Simulation summary

With rev-vdW-DF2, we obtain for tetragonal FeTe (P4/nmm) a volume per atom of 21 Å³/atom. Experiment gives FeTe (P63/mmc) a volume of 17.67 Å³/atom (diffraction). Calculations on a Li2AuSn(110) slab (F-43m) (d_slab = 4.6 Å) with DFT-PBEsol yield a specific surface energy of 0.7 J m⁻². Calculations on a CuPt-ordered Ga2PAs(11-20) slab (R3m) (d_slab = 4.0 Å) with DFT-PBE yield a specific surface energy of 0.5 J m⁻². Calculations on a two-dimensional structure of Ga3P3H2 (R3m) (2 ML) with hybrid DFT (HSE06) yield a calculated smallest direct gap of 1.346 eV. With PET-OMat-S (machine-learned potential), we obtain for Sn_Si (site 3 of 6) in Si6CGe5 (Cm) (1 of 18 replaced) a substitution energy E_sub of 0.5 eV. With DFT (LDA), we obtain for In4GaAs5 (Imm2) a calculated Eg of 0.0 eV. Experiment gives In0.8Ga0.2As (alloy, zinc blende, F-43m) a band gap of 0.52 eV (film, 300 K, photoluminescence). Calculations on PtNi2CuAl6 (P3m1) with EAM (force field) yield a K0 of 82 GPa. With DFT-PBE, we obtain for neutral B_i in alpha-Ti (periodic cell with 36 atoms) a mean density of states in a window of roughly ±0.4 eV centred on EF of 1.202 states/eV per atom. Calculations on Si3C2Ge (C222_1) with DFT-PBEsol (remark: doubtful: the gap is so narrow that the bands may be inverted) yield a conduction-band effective mass of 0.22 m₀. With PET-OMat-S (machine-learned potential), we obtain for neutral Cu_S in CuCo2S4 (I4_1/amd) (28-atom supercell, referenced to the pure elements) a ΔEf of 2.0 eV. Calculations on Ba2Sn (Pnma) with DFT-PBE yield a calculated energy gap between occupied and unoccupied states of 0.000 eV. Calculations on a FeCoPd(110) slab (I4mm) (d_slab = 3.9 Å) with DFT-PBEsol yield a mean density of states in a window of roughly ±0.2 eV centred on EF of 1.161 states/eV per atom, a spin polarisation in the vicinity of the Fermi level of -70.44 % and a largest local spin magnetic moment μ_spin of 2.997 μB.